| Crystal | Symmetry | expt. | Theory | Formation energy [eV/atom] |
|---|---|---|---|---|
| LaTiO₃ | R3̄c | - | r2SCAN meta-GGA | -3.51 |
| YBiThO6 | P1 | - | r2SCAN meta-GGA | -2.75 |
| Lu₂Ir₅B₄ | Fmmm | - | r2SCAN meta-GGA | -0.79 |
| Mg4CdS5 | R-3m | - | r2SCAN+rVV10 | -1.50 |
| La₂ThSnSe₃ | Cc | - | r2SCAN+rVV10 | -1.81 |
| MgTiPd₂ | Fm3̄m | - | DFT (PBE) | -0.61 |
| Ag₆Ge | P6₃/m | - | r2SCAN+rVV10 | 0.07 |
| RbBi₂F₇ | Cm | - | r2SCAN+rVV10 | -2.73 |
| HfPtSn | F-43m | - | DFT (PBE) | -0.96 |
| NaAu₂AsP₂ | C2/c | - | r2SCAN+rVV10 | -0.26 |
| Co₃(SeO₄)(OH)₅ | Cm | - | r2SCAN+U | -1.12 |
| PON | R32 | PON (alloy, I-42d): formation enthalpy = -371.7 kJ/mol (298 K, high-temperature solution calorimetry in sodium molybdate melt) | DFT (PBE) | -1.06 |